Compound & Space group & System & Method & Remark & Result & experiment \\
\hline
CoNiSn & Cmcm & - & DFT (r2SCAN) & doubtful: the average over energy may be far from the value at the Fermi level itself, and can even change the other way & DOS near EF (about ±0.4 eV) 0.534 states/eV per atom & - \\
Sc3BiSbTe & P2/c & 2:2 superlattice & DFT-PBEsol & - & cell volume per atom 25.0 Å^3/atom & - \\
CdZn5Se6 & R3 & - & DFT-PBEsol & - & electron effective mass m* 0.09 m_e & - \\
TaMoCoRh & Pmmm & - & v2-sregTM & - & DOS near EF (about ±0.4 eV) 0.872 states/eV per atom & - \\
wurtzite CdSe & - & - & TASK & - & calculated bandgap energy 2.04 eV & band gap = 1.74 eV (hexagonal) \\
tiemannite (HgSe) & - & - & vdW-DF3-opt2 & - & cell volume per atom 29.9 Å^3/atom & volume = 28.15 Å³/atom (diffraction) \\
ZrSnSe2S2 & C2 & 1:1 superlattice & DFT-PBEsol & - & compression modulus 12 GPa & - \\
CoSnPb & P4/nbm & 2:2 superlattice & DFT-PBEsol & - & cell volume per atom 19.0 Å^3/atom & - \\
ordered HfAuIn0.5Ga0.5 & R3m & 1:1 superlattice & DFT (r2SCAN) & - & electron effective mass m* 0.39 m_e & - \\
YZn2AlGa & P4/nmm & 1:1 superlattice & DFT-PBEsol & - & ΔHf -0.46 eV/atom & - \\
Y3GaC & Pm-3m & - & DFT (r2SCAN) & - & volumetric mass density 5.056 g/cm3; nearest-neighbor distance averaged over all atoms 2.629 Å; unit-cell parameter a 4.855 Å; average distance between C and its 6 nearest neighbours 2.428 Å & - \\
Ce2CuAgO2S2 & P2_1/m & 2:2 superlattice & DFT-PBEsol & doubtful: a label or description may not fit the structure that was computed & average distance between Cu and its 4 nearest neighbours 2.379 Å & - \\